Computed values

Ca2AgO6I (R3), +4.5% uniaxial strain along [1-100], other dimensions held / HSE06 / calculated E_gap: 2.8 eV
hexagonal Ba2SrCl6 (P-62m) / B3LYP / calculated E_gap: 6.1 eV
trigonal Sc3In2GaN6 (P3m1) / LC-ωPBE / calculated E_gap: 7.3 eV
fluorite calcium difluoride, -1.5% [110] uniaxial strain / WC / calculated E_gap: 7.3 eV; vs measured: unstrained CaF2 (Fm-3m): band gap 12.0 eV
tetragonal CsRbHg2Bi2 (P4mm) / HSE06 / calculated E_gap: 0.0 eV
rock-salt titanium(IV) carbide (Fm-3m) / TPSS / calculated E_gap: 0.0 eV
trigonal InGa3Te2S2 (P3m1), [1-100], [11-20] shear strain component = +1.12% / HSE12s / calculated E_gap: 0.6 eV
baddeleyite (zirconium(IV) oxide), -2.4% [010] uniaxial strain / BEEF-vdW / calculated E_gap: 3.9 eV; vs measured: unstrained ZrO2 (P21/c): band gap 5.5 eV
monoclinic PbSnTeSe (P21/m), [100], [010] shear strain component = +3.6% / rVV10 (remark: doubtful: the gap is so narrow that the bands may be crossed or inverted) / calculated E_gap: 0.1 eV
V2TaSn (Cmcm), -0.75% biaxial strain in the (001) plane / HSE06 / calculated E_gap: 0.0 eV
Sc2ZnAl (P4/mmm) / r2SCAN+D3(BJ) / calculated E_gap: 0.0 eV
8H-carborundum, -1.5% [1-100] uniaxial strain / HSE06 / calculated E_gap: 2.5 eV; vs measured: unstrained SiC (8H, P63mc): band gap 2.86 eV (indirect, exciton gap)
cubic InGa2Sn (Fm-3m) / PBEsol / calculated E_gap: 0.0 eV
trigonal SiBiS3 (P-31m) / HSE06+D3 / calculated E_gap: 1.5 eV
LiYCl4 (C2/m), +2% uniaxial strain along [010], other dimensions held / DD-r2SCANH+SOC / calculated E_gap: 7.2 eV
Ti2TaVGe2 (P-4m2) / TPSS / calculated E_gap: 0.0 eV
rhombohedral Sc2GeSb (R-3m) / HSE06 / calculated E_gap: 0.0 eV
hexagonal Hf2ScN (P63/mmc), +2.4% uniaxial deformation along [11-20], cell otherwise fixed / PBEsol / calculated E_gap: 0.0 eV
tetragonal dinickel phosphide (Ni2P) (I4/mcm), at a pressure of 8 GPa / r2SCAN / calculated E_gap: 0.0 eV; vs measured: Ni2P (P-62m) at ambient pressure: band gap 0 eV (metallic, no gap)
hexagonal vanadium(II) selenide (VSe) (P63/mmc) / LDA+SOC (remark: not the ground state) / calculated E_gap: 0.0 eV
tetragonal Ir4RhAl5 (P4/m) / WC / calculated E_gap: 0.0 eV
tetragonal ErMn2Si2 (I4/mmm) / HSE06 / calculated E_gap: 0.0 eV
trigonal ordered CrS1.5Se0.5 (P3m1), at a pressure of 4 GPa / TASK (remark: doubtful: the gap is so narrow that the bands may be crossed or inverted) / calculated E_gap: 0.1 eV
orthorhombic CaV2O5 (Pmmn) / r2SCAN / calculated E_gap: 1.2 eV
rhombohedral Cr3N2 (R-3m), -2.4% uniaxial deformation along [1-100], cell otherwise fixed / r2SCAN+rVV10 / calculated E_gap: 0.0 eV
trigonal lithium metaniobate / LDA / calculated E_gap: 3.7 eV; vs measured: optical gap 3.7 eV (single crystal)
1T-HfS2 (P-3m1), +0.5% biaxial strain in the (0001) plane / B3PW91 / calculated E_gap: 2.4 eV; vs measured: unstrained HfS2 (P-3m1): band gap 1.9 eV
monoclinic InAl3P3As (Pm) / LDA / calculated E_gap: 1.3 eV
rhombohedral ordered Cd0.75Hg0.25Te (R3m), +0.75% [1-100] uniaxial strain / B3PW91 / calculated E_gap: 1.1 eV; vs measured: Cd0.75Hg0.25Te (alloy, F-43m): optical gap 1.15 eV (film, electrodeposited as x = 0.72, annealed at 300 C with Hg loss, optical absorption)
orthorhombic rubidium pentafluoroantimonate(III) (Rb2SbF5) (Cmcm) / TPSSh / calculated E_gap: 5.8 eV
tetragonal ordered AlAs0.8Sb0.2 (I-4m2), +1% uniaxial deformation along [001], cell otherwise fixed / r2SCAN / calculated E_gap: 1.5 eV
tetragonal CuCd2GaSe4 (I-4), keeping the CuCd2GaS4 lattice / HSE06 / calculated E_gap: 1.7 eV